DFT results

[PBE+D3(BJ)] ReTiSe4 in P-6m2, under 2 GPa: calculated Eg = 0.00 eV
[LDA] NbCu3Se2S2 in Cmm2, +1% (001) biaxial strain: effective mass of electrons = 1.06 m₀
[PBEsol] Al3Ta in I4/mmm: density of states within about 0.2 eV of the Fermi energy = 0.394 states/eV per atom
[r²SCAN] AlGa2In2P5 in R3m, -1.2% (0001) biaxial strain: cell length a = 3.934 Å, c = 49.30 Å, density = 4.154 g/cm³, average nearest-neighbor distance = 2.400 Å, shortest center-to-vertex distance in the Al coordination polyhedron = 2.365 Å, d_max from Al to its first coordination shell = 2.393 Å
[PET-OMat-S (machine-learned potential)] WZrSe8 in P422: Voigt–Reuss–Hill shear modulus = 35.34 GPa, Young's modulus E in the Hill approximation = 85.85 GPa, single-crystal elastic constant C11 = 115.5 GPa, single-crystal elastic constant C12 = 23.93 GPa, single-crystal elastic constant C13 = 12.53 GPa, single-crystal elastic constant C33 = 122.5 GPa
[EAM (force field)] Co2Fe5 in C2/m: volume = 11.5 Å³/atom
[MACE-MPA-0+D3(BJ) (machine-learned potential)] ZnHgTe2 in R3m: volume = 31.8 Å³/atom
[optB88-vdW] Al3InO6 in R3: effective mass of electrons = 0.36 m₀
[PBE+D4] MgCdZn2O4 in Amm2: formation enthalpy = -1.59 eV atom⁻¹
[PET-OMAD-S (machine-learned potential)] Zn2AsBr in R3m: lowest zone-centre optic mode frequency (negative when imaginary) = 38.58 cm⁻¹
[WC] Mo3WN4 in P-6m2: density of states within about 0.2 eV of the Fermi energy = 0.371 states/eV per atom
[revPBE+D3] rutile GeO2: formation enthalpy = -1.47 eV atom⁻¹; vs experimental value: formation enthalpy = -580.1 kJ/mol (298.15 K)